DFT results

Formula & Space group & Case & Functional & Result & observed \\
\hline
half-Heusler ScNiSb & F-43m & - & r2SCAN meta-GGA & lattice thermal conductivity along a at 300 K by the Boltzmann equation in r2SCAN 14.38 W/(m K); lattice thermal conductivity along b at 300 K by the Boltzmann equation in r2SCAN 14.38 W/(m K); lattice thermal conductivity along c at 300 K by the Boltzmann equation in r2SCAN 14.38 W/(m K); free path beyond which half of the heat is carried at 300 K by the Boltzmann equation in r2SCAN 45.0 nm; mean lattice thermal conductivity with one isotope of each element at 300 K by the Boltzmann equation in r2SCAN 14.84 W/(m K); share of the heat-carrying phonons' scattering that is by four-phonon collisions at 300 K by the Boltzmann equation in r2SCAN 4.2 % & thermal conductivity = 8.1 W/(m K) (295 K, measured total) \\
orthorhombic Ni$_{3}$Sb (100) & - & no spin & r2SCAN meta-GGA & work function 4.72 eV & - \\
Au$_{5}$CdAl$_{2}$ (100) & Immm, no. 71 & - & r2SCAN meta-GGA & work function 4.42 eV & - \\
CaY$_{2}$Te$_{4}$ & P2/m, no. 10 & - & perturbation theory (r²SCAN) & electronic permittivity, as AMSET was given it 7.3 & - \\
Ba4Pt3O9 & P1 & - & AMSET (on r²SCAN's bands) & mobility of electrons in the photodiode 0.7 cm²/(V s); mobility of holes in the photodiode 0.5 cm²/(V s) & - \\
Ti$_{3}$VC$_{2}$Sb$_{2}$ & P3m1, no. 156 & - & r2SCAN meta-GGA & density 6.60 g/cm³; energy above competing phases 32 meV/atom; cohesive energy 5.56 eV/atom; states at Fermi level 0.43 per eV per atom & - \\
calcite lutetium borate & R$\bar{3}$c, no. 167 & - & HSE06, on the structure from r²SCANh & electronic permittivity in HSE06 3.12 & - \\
KNiPO4 & Pna21 & - & r²SCAN+U & largest atomic moment 1.69 μB; magnetisation 0.00 T; lead of parallel spins over the best other order -6 meV per magnetic atom & - \\
In$_{3}$GaP$_{4}$ & P$\bar{4}$3m, no. 215 & - & ensemble Monte Carlo (on r²SCAN's valleys corrected by HSE06) & drift velocity of electrons at 100 kV/cm 0.92 10⁷ cm/s & - \\
Ni2GaAl2 & P-3m1 & (02-21) surface, no spin & GGA-PBEsol & surface energy 1.84 J/m² & - \\
Ba$_{5}$Ce$_{4}$ZrO$_{15}$ & C2/m, no. 12 & - & strained cells' levels (r²SCAN, without spin-orbit coupling) & holes' deformation potential 0.6 eV & - \\
BiCu$_{7}$O$_{12}$ & Im$\bar{3}$, no. 204 & - & Boltzmann equation in r²SCAN+U & mean width of the phonons, as a share of their frequency, at 300 K by the Boltzmann equation in r2SCAN+U 2.90 % & - \\
VW$_{2}$Mo$_{2}$ (001) & C2/m, no. 12 & - & r2SCAN meta-GGA & work function 3.95 eV & - \\
In$_{2}$SiS$_{3}$ & P$\bar{1}$, no. 2 & - & r²SCAN+rVV10 & magnetic moment 0.00 μB per atom & - \\
V$_{2}$In & I4/mmm, no. 139 & - & r²SCAN+rVV10 & density 7.47 g/cm³; energy above competing phases 18 meV/atom; cohesive energy 4.21 eV/atom; states at Fermi level 0.98 per eV per atom & - \\
TaRhP & Pnma, no. 62 & - & r2SCAN meta-GGA & volume 14.1 Å³ per atom & - \\
Pb$_{3}$GeO$_{5}$ & P2$_{1}$, no. 4 & - & r²SCAN, Reuss's bound at 300 K & Reuss bulk modulus at 300 K by r2SCAN 27.9 GPa & - \\
AlSiCN & Pmn2$_{1}$, no. 31 & - & r²SCAN+rVV10 & volume 10.4 Å³ per atom & - \\
Th$_{3}$Au (021) & Cmcm, no. 63 & - & r²SCAN+rVV10 & surface energy 1.47 J/m² & - \\
ZnTi$_{2}$VN$_{2}$ & P6$_{3}$/mmc, no. 194 & - & phonons alone in PBEsol, at 300 K & mean free path of electrons at 300 K 1.9 nm & - \\
Zr$_{3}$GeSi (221) & Cmmm, no. 65 & - & r2SCAN meta-GGA & work function 3.97 eV & - \\
9R-BaRuO3 & R-3m & (10-11) surface & r2SCAN meta-GGA & work function 2.75 eV & - \\
Mg$_{2}$TeO$_{5}$ & C2/c, no. 15 & - & HSE06 hybrid DFT & calculated band gap 4.54 eV & - \\
La$_{2}$NiTiO$_{6}$ & R$\bar{3}$, no. 148 & - & r²SCAN+U & largest atomic moment 1.69 μB; magnetisation 0.00 T; lead of parallel spins over the best other order -6 meV per magnetic atom & La2NiTiO6 (P21/c): ordered moment = 2.05 μB (for Ni, 1.5 K, neutron powder diffraction) \\